In experiments on unstrained GeTe (Fm-3m), the volume is 26.81 Å³/atom (diffraction). When alpha-GeTe [R3m, no. 160] (under biaxial strain of -1.6% in the (10-10) plane) is calculated with GGA-PBE, the volume per atom is 28.3 Å³/atom. In experiments on HfTiO4 (orthorhombic alpha-PbO2 type, disordered, Pbcn), the formation enthalpy is -2034 kJ/mol, or -3.513 eV/atom (powder, 298 K, oxide-melt solution calorimetry with tabulated oxide enthalpies). When ordered Hf0.5Ti0.5O2 [P-4m2, no. 115] is calculated with r²SCAN, the ΔH_f is -3.52 eV atom⁻¹. When WMo3S6Se2 [Pm, no. 6] (uniaxial [010] strain of -0.5%) is calculated with PBE+D3(BJ), the hole effective mass m_h* harmonically averaged over directions is 0.767 m_e, the strain energy E_s is 0.353 meV per atom and the uniaxial stress σ (positive in tension) is -1.077 GPa. When Mn2P2O7 [P21/c, no. 14] (biaxially strained by +1.6% in the (001) plane, cell otherwise fixed) is calculated with LDA (remark: not the ground state), the mean nearest-neighbour distance is 1.639 Å, the smallest first-neighbour distance of manganese is 2.095 Å and the longest Mn–neighbour distance in the first coordination sphere is 2.279 Å.